CaMgSi (calcium magnesium silicide) (F-43m) by PBE0 -> calculated band gap 1.77 eV [lab value: CaMgSi (Pnma): band gap = 0.26 eV (photoemission)]
Pt3S2Se4 (P3m1), chlorine incorporated on the sulfur sublattice (site 1 of 2), 1 in 8 by r²SCAN+D3(BJ) -> density of states within about 0.4 eV of the Fermi level 0.199 states/eV per atom
AlBN2, (11-20) thin film, about 7 Å thick (on the ordered crystal's own axes), with Sc for the outermost Al by GGA-PBEsol -> mean distance to the nearest neighbour 1.616 Å, height between the outermost atoms 6.450 Å, distance from a replaced site to the nearest atom of the rest of the film 1.981 Å
Si2CGe (Pmn21) by PET-OMAD-S (machine-learned potential) -> formation energy 0.12 eV per atom
Cs4BaNa7 (P-3m1) by MS2 (remark: doubtful: it includes the strain energy of another functional's geometry) -> formation energy 0.06 eV per atom
Hf2CSi (Pmn2_1), (100) facet, 6.4 Å film by PET-MAD-S 1.6 (machine-learned potential) -> surface energy 2.52 J/m²
Mo2SeTe3 (P3m1), Br substituting for Se, 1 in 4 by PBE+D3(BJ) -> substitution energy 0.82 eV
CdZnTe2 (I-42d) by PET-OMat-S (machine-learned potential) -> volume 32.8 Å³ per atom
HfCo2 (Fd-3m), Zn substituting for Co, 1 in 16 by GGA-PBEsol -> lattice constant a 6.791 Å, mean distance from the doped site to its 6 nearest neighbours 2.425 Å, change in volume per atom 1.505 %
AlCdZr2Ni4In2 (Amm2) by MACE-MPA-0 (machine-learned potential) -> formation energy -0.28 eV per atom
Sn2GeBi3Sb3Se12, 2D sheet by revPBE (remark: doubtful: it includes the strain energy of another functional's geometry) -> energy of mixing from GeBiSbSe4 and SnBiSbSe4 as such sheets -1.085 meV/atom
AgP2BiS6, lead incorporated on the phosphorus sublattice (site 1 of 2) in a sheet, 1 in 6 by r²SCAN (remark: doubtful) -> net spin moment of the cell 0.954 μB
Ni4Mn3Al (Im-3m), neutral nickel vacancy, 32-atom cell, from the pure elements by MACE-MPA-0 (machine-learned potential) -> formation energy 1.42 eV
GaPO4 (gallium orthophosphate) (C222_1) by MACE-MPA-0 (machine-learned potential) -> bulk modulus 16 GPa
InVP2I2 (P-6m2) by PBE+D3(BJ) -> lattice constant a 3.764 Å, lattice constant c 12.31 Å
Na3In2CoO6 (C2/m), (010) surface, 14.1 Å film by HSE -> ionization potential 5.63 eV